formula; symmetry; system; theory; result; expt.
Na₂In₂SiS₆; I-42d, no. 122; -; r2SCAN+rVV10; "density 2.91 g/cm³; energy above competing phases 45 meV/atom; cohesive energy 3.78 eV/atom"; Na2In2SiS6 (monoclinic, Cc): density = 3.065 g/cm³ (single crystal, calculated from cell, X-ray)
Na₃NiO₃; Cmc2₁, no. 36; double counting: following, kelvin: 600; PBEsol+DMFT at 600 K with no U on the anions, paramagnetic; "paramagnet's gap by DMFT 0.8 eV; paramagnet's largest lasting local moment along one axis by DMFT 2.2 μB; largest instantaneous local moment along one axis by DMFT 2.27 μB"; -
MgH₆C₂O₆S₂; P-3, no. 147; -; r2SCAN+rVV10; formation energy -1.08 eV per atom; -
Pb₂SnC₁₂F₆; P1, no. 1; -; r2SCAN+rVV10; "density 5.10 g/cm³; energy above competing phases 30 meV/atom; cohesive energy 6.18 eV/atom; states at Fermi level 0.00 per eV per atom"; -
tungsten diselenide (WSe₂); P31m, no. 157; -; DFT (PBE); formation energy -0.41 eV per atom; WSe2 (P63/mmc): formation enthalpy = -185.3 kJ/mol (298 K)
LiCo₂O₄; C2/c, no. 15; -; r2SCAN+U; volume 9.0 Å³ per atom; -
Th₃Sb₄; I-43d, no. 220; -; r2SCAN+rVV10; volume 29.9 Å³ per atom; volume = 29.51 Å³/atom (diffraction)
LiRhGe; P4/nmm, no. 129; -; DFT (r2SCAN); volume 16.7 Å³ per atom; -
Hf₉Os₃IrSi; P6₃/mmc, no. 194; -; DFT (r2SCAN); net magnetic moment 0.00 μB per atom; -
Na₅Mn₃O₈; P1, no. 1; -; r2SCAN+U; volume 10.4 Å³ per atom; -
Cs₂P₃; R-3c, no. 167; -; hybrid DFT (HSE06); computed band gap 1.67 eV; -
Pb(OH)₄; Fdd2, no. 43; -; r2SCAN+rVV10; formation energy -1.02 eV per atom; -
barium aluminate (BaAl₂O₄); Ama2, no. 40; -; DFT (r2SCAN); "density 4.08 g/cm³; energy above competing phases -24 meV/atom; cohesive energy 6.27 eV/atom"; BaAl2O4 (P63): density = 3.99 g/cm³
beta-lutetium pyrosilicate; -; -; DD-r2SCANH with spin-orbit coupling; excess of the least direct gap over the band gap by DD-r2SCANH 0.00 eV; -
Rb₂MgBr₄; I4/mmm, no. 139; -; hybrid DFT (HSE06); computed least direct gap 5.29 eV; -
NaBaAs; P6₃/mmc, no. 194; -; HSEsol; formation energy -0.95 eV per atom; -